First-principles data

When a 2D slab of MoTe2 [P21/m] (2L) is calculated with rev-vdW-DF2, the work function is 4.48 eV. Experiment gives MoTe2 (1T' (monoclinic), P21/m) a work function of 4.5 eV (film, UPS).

We ran GGA-PBE on a (11-20) slab of AuInSn [P3m1] (d_slab = 3.7 Å) and found that its work function is 4.22 eV.

When a (100) slab of TaNi3 [Pmmn] (d_slab = 6.4 Å) is calculated with GGA-PBE, the work function is 4.74 eV.

We ran GGA-PBEsol on a (010) slab of MgCoF4 [Cmmm] (d_slab = 13.2 Å) and found that its work function is 5.29 eV.

When a (100) slab of LaNiZnSi [Cmmm] (d_slab = 4.2 Å) is calculated with r²SCAN, the work function is 3.85 eV.

When the (100) surface of rutile VO2 [P42/mnm] (9.1 Å film) is calculated with GGA-PBEsol, the work function is 5.76 eV. Experiment gives VO2 (P21/c) a work function of 4.81 eV.

We ran GGA-PBEsol on a (11-20) slab of ordered GaP0.5Sb0.5 [R3m] (d_slab = 6.1 Å) and found that its work function is 4.84 eV.

When a (10-10) slab of NaHg2 [P6/mmm] (d_slab = 4.5 Å) is calculated with revPBE, the work function is 2.61 eV.

We ran LDA on a (100) film of TaWMo (about 8 Å thick (on the ordered crystal's own axes), with Re for the outermost Mo) and found that its work function is 3.87 eV.

When a (010) slab of WMoC [Pna21] (d_slab = 12.2 Å) is calculated with GGA-PBE, the work function is 4.20 eV.

We ran PBE+D3(BJ) on a (001) slab of tetragonal LaC2 (d_slab = 19.6 Å) and found that its work function is 4.06 eV.

When a (001) slab of B1 HfN (d_slab = 11.3 Å) is calculated with GGA-PBE, the work function is 2.29 eV. Experiment gives HfN (Fm-3m) a work function of 3.7 eV.

We ran GGA-PBE on a (100) slab of LiMnAs [P4/nmm] (d_slab = 5.7 Å) (remark: not the ground state) and found that its work function is 3.25 eV.

When a (10-10) slab of ordered W0.5Mo0.5Ge [P-3m1] (d_slab = 10.9 Å) is calculated with GGA-PBEsol, the work function is 4.46 eV.

When a (11-20) slab of TaWN2 [P3m1] (d_slab = 9.2 Å) is calculated with GGA-PBE, the work function is 3.70 eV.

When a 2D slab of SnSTe [P3m1] (1L nanosheet) is calculated with LDA (remark: doubtful), the work function is 5.03 eV.